Zn₄PbSeTe₄ [No. 160] / LDA / volume 28.7 A^3/atom
potassium nitrate-IV, (001)-plane biaxial strain: +1% / LDA / volume 13.9 A^3/atom; vs experiment: unstrained KNO3 (Pnma): volume 15.96 Å³/atom (298 K, diffraction)
Sn₃GeTe₃Se [No. 160] / PET-OMat-S (machine-learned potential) / volume 31.6 A^3/atom
CuAgTi₂ [No. 99] / PET-OMat-S (machine-learned potential) / volume 15.7 A^3/atom
TiZrHf₂Si₄ [No. 6], (100)-plane biaxial strain: -1.5% / PET-OMAD-S (machine-learned potential) / volume 16.0 A^3/atom
MnCoSn2 [Fm-3m], -1.6% biaxial strain in the (111) plane / PBEsol (remark: not the ground state) / volume 16.1 A^3/atom
CuAl [No. 221] / LAK / volume 13.3 A^3/atom; vs experiment: CuAl (C2/m): volume 14.03 Å³/atom (diffraction)
lutetia (Lu₂O₃) [No. 206] / PBE / volume 14.3 A^3/atom; vs experiment: volume 14.04 Å³/atom (diffraction)
TiNb₄N₅ [No. 139], (100)-plane biaxial strain: -0.5% / r²SCAN / volume 10.4 A^3/atom
Ru₂GdGe₂ [No. 139], (001)-plane biaxial strain: -1% / PBEsol / volume 17.3 A^3/atom
Hg₄S₃Te [No. 121] / PET-MAD-S 1.6 (machine-learned potential) / volume 28.3 A^3/atom
AlNi₃Fe₃Sb [No. 38], (001)-plane biaxial strain: -0.75% / PBEsol / volume 11.9 A^3/atom
RbH₈InN₄ [No. 85], (001)-plane biaxial strain: -1.5% / PBEsol / volume 11.0 A^3/atom
Zn₂SrAs₂ [No. 164] / LDA / volume 21.2 A^3/atom
In₂CdMg₂SiO₈ [No. 8], (001)-plane biaxial strain: +1.6% / rSCAN / volume 12.1 A^3/atom
cubic PTO [No. 221] / AM05 / volume 12.2 A^3/atom; vs experiment: PbTiO3 (P4mm): volume 12.63 Å³/atom (diffraction)